Computed values

Within DFT-r2SCAN, orthorhombic Ba1 O4 V2 (Pca2$_{1}$) is found to have a net magnetic moment μ of 0.00 μB per atom.
orthorhombic Cd1 Mg1 S1 Se1 (Pmm2) (on the lattice of MgZnSSe) was studied in DFT-PBE, where its mean nearest-neighbour distance equals 2.431 Å and its average of the 4 shortest interatomic distances from the Cd site equals 2.527 Å.
Within DFT-PBEsol, trigonal In1 N2 Sc1 (P3m1) (at 12 GPa) (remark: without LO-TO splitting) is found to have a maximum zone-center phonon frequency (no LO-TO splitting) of 597 cm⁻¹.
cubic gallium(III) antimonide (at 4 GPa) was studied in DFT-PBE, where its G$_{H}$ equals 31.65 GPa, its Young's modulus (Voigt–Reuss–Hill average) equals 81.44 GPa, its elastic constant C$_{11}$ equals 92.37 GPa, its elastic constant C$_{12}$ equals 49.25 GPa and its elastic constant C$_{44}$ equals 40.94 GPa. When GaSb (F-43m) at ambient pressure is measured, the shear modulus is 34 GPa (polycrystal, 298 K), the C11 is 88.39 GPa (single crystal, 298 K) and the C44 is 42 GPa (single crystal). When GaSb (cubic, F-43m) at ambient pressure is measured, the C12 is 40.4 GPa (298 K). When GaSb (zincblende, F-43m) at ambient pressure is measured, the Young's modulus is 88 GPa (isotropic polycrystal average).
trigonal Pt1 Se2 Te2 Ti1 (P-3m1) was studied in rev-vdW-DF2, where its net magnetic moment μ equals 0.05 μB per atom.
Within PET-OMAD-S (machine-learned potential), orthorhombic As1 In4 N3 (Pmm2) is found to have an average volume per atom of 18.0 Å^3/atom.
Within DFT-PBE, orthorhombic Pb4 Se1 Sn1 Te4 (Imm2) (+2.4% uniaxial strain along [001], other dimensions held) is found to have a mean nearest-neighbour distance of 3.124 Å, a shortest Sn nearest-neighbour distance of 3.114 Å and a longest Sn–X distance (X = first-shell neighbor) of 3.300 Å.
Within PBE+U, orthorhombic Cd1 O7 V2 Zn1 (Ima2) is found to have an average volume per atom of 11.6 Å^3/atom.
Nb2CN (P-3m1) (+2% biaxial strain in the (0001) plane, other dimensions held) was studied in PET-OMat-S (machine-learned potential), where its frequency of the lowest Γ-point optical mode (negative values denote imaginary frequencies) equals 149.3 cm⁻¹.
Fe2RuPd2Ni3 (Pmm2) was studied in PET-OMat-S (machine-learned potential), where its frequency of the lowest Γ-point optical mode (negative values denote imaginary frequencies) equals 119.8 cm⁻¹.
Within WC, an isolated sheet of Hf2 S5 Se1 Ti1 is found to have a theoretical band gap of 0.36 eV.
hexagonal In2 Mg1 O6 Sn1 (P-6m2) was studied in DFT-PBEsol (remark: doubtful), where its average DOS within approximately ±0.2 eV of the Fermi level equals 0.033 states/eV per atom.
Within WC, O3-type sodium cobalt oxide (+3% uniaxial strain along [1-100]) is found to have an average volume per atom of 9.5 Å^3/atom.
tetragonal Ba1 Cd1 O4 V1 (I4mm) was studied in CHGNet 0.3.0 (machine-learned potential), where its frequency of the lowest Γ-point optical mode (negative values denote imaginary frequencies) equals -129.0 cm⁻¹.
Within PET-OMAD-S (machine-learned potential), hexagonal In1 Pb1 Ti6 (P-6m2) (-1% biaxial strain in the (11-20) plane) is found to have an average volume per atom of 17.7 Å^3/atom.
wurtzite magnesium telluride (-3.6% biaxial strain in the (0001) plane) was studied in DFT (LDA), where its average volume per atom equals 31.6 Å^3/atom. Experimentally, unstrained MgTe (P63mc) has a volume of 32.42 Å³/atom (diffraction).